* antiperovskite SnCa3O in Pm-3m, no. 221, P = 0.5 GPa: HSE06 hybrid DFT cell volume per atom 22.4 Å³ per atom; vs experiment: SnCa3O (Pm-3m) at ambient pressure: volume 22.59 Å³/atom (diffraction)